DFT results

Crystal; Space group; Case; Theory; Average volume per atom [Å³/atom]; experiment
Cr3RuAs4; P2/m; -; GGA-PBEsol; 15.5; -
MnTi2O4 spinel; -; +3% uniaxial strain parallel to [001]; GGA-PBEsol; 10.9; -
AlGa2N3; Imm2; +0.5% biaxial strain in the (001) plane; PET-OMat-S (machine-learned potential); 11.4; -
Ta6CN2; No. 12; (001) biaxial strain, ε = -1.2%; PET-OMat-S (machine-learned potential); 13.5; -
Al6PAs5; No. 8; -; GGA-PBEsol; 22.4; -
YSc2N3; No. 12; -; GGA-PBE; 12.6; -
CsRb2EuBi4; No. 63; -; PBE+U; 45.7; -
TiMoSeTe3; No. 156; -; rev-vdW-DF2; 25.0; -
SnZr2WS8; No. 156; -; rev-vdW-DF2; 21.2; -
Th2AsN2; No. 139; at a pressure of 2 GPa; PET-OMat-S (machine-learned potential); 20.7; -
ZrSiO; No. 129; -; MACE-MPA-0 (machine-learned potential); 13.3; -
AlB2N3; Cm; +1% uniaxial strain along [001]; GGA-PBE; 8.8; -
B1 hafnium mononitride; -; (001) biaxial strain, ε = -0.8%; GGA-PBE; 11.5; unstrained HfN (Fm-3m): volume = 11.53 Å³/atom (diffraction)
In; Im-3m; -; SCAN; 26.5; In (I4/mmm): volume = 26.02 Å³/atom (diffraction)
W2TeO9; P4/mmm; +2% biaxial strain in the (001) plane; r²SCAN; 14.1; -
ordered Al0.5Ga0.5As; No. 8; -; GFN1-xTB (tight binding); 22.8; -